Calculated properties

r2SCAN+D4 gives cubic Ba2CdIn (Fm-3m) a calculated energy band gap of 0.00 eV. HSEsol gives orthorhombic Ca2Ga2In (Immm) a calculated energy band gap of 0.00 eV. In experiments on TiO2 (Pnma) at ambient pressure, the volume is 11.43 Å³/atom (diffraction). DFT (LDA) gives ramsdellite titanium(IV) oxide (Pnma) (at 20 GPa) a cell volume per atom of 8.5 Å³ per atom. DFT (r2SCAN) predicts that trigonal Mg3Cd3Se5Te (P3m1) (-2.4% uniaxial strain along [0001]) (remark: without LO-TO splitting) has a highest Γ-point phonon frequency of 313 cm⁻¹.